{"compound": "XeF4", "space_group": "P21/c", "method": "r2SCAN+D4", "ΔE_f [eV/atom]": -0.73, "expt.": "formation enthalpy = -60 kcal/mol (solid, 298 K, solution-reaction calorimetry)"}
{"compound": "Cs4CrSiP4", "space_group": "C2/m", "method": "r2SCAN+rVV10", "max. atomic moment [μB]": 1.94, "spontaneous magnetization [T]": 0.00, "E(lowest non-FM order) − E(FM) [meV per magnetic atom]": -20.3}
{"compound": "WSeS", "space_group": "P-3m1", "method": "HSE06", "calculated energy band gap [eV]": 1.39, "expt.": "WSeS (P3m1): optical gap = 1.9 eV (film, 1 layer, 0 K, photoluminescence)"}
{"compound": "Pt4Cu3Si", "space_group": "Im-3m", "method": "r2SCAN", "magnetization M [μB/atom]": 0.00}
{"compound": "La2Be2TiO7", "space_group": "P-421m", "method": "r2SCAN", "volume [Å³/atom]": 12.4}
{"compound": "Ba3VO3(BO3)", "space_group": "P-3", "method": "r2SCAN+U", "max. atomic moment [μB]": 1.31, "spontaneous magnetization [T]": 0.00, "E(lowest non-FM order) − E(FM) [meV per magnetic atom]": -163}
{"compound": "1T-MnO2", "method": "r2SCAN+rVV10", "ρ_calc [g/cm^3]": 4.64, "cohesive energy per atom [eV/atom]": 5.04, "expt.": "MnO2 (phase not stated): cohesive energy = 4.5 eV per atom; MnO2 (pyrolusite, P42/mnm): density = 5.08 g/cm³"}
{"compound": "Sm4Fe3GeO12", "space_group": "R-3", "method": "HSE06", "ρ_calc [g/cm^3]": 7.47, "formation energy with respect to competing phases [meV/atom]": 81}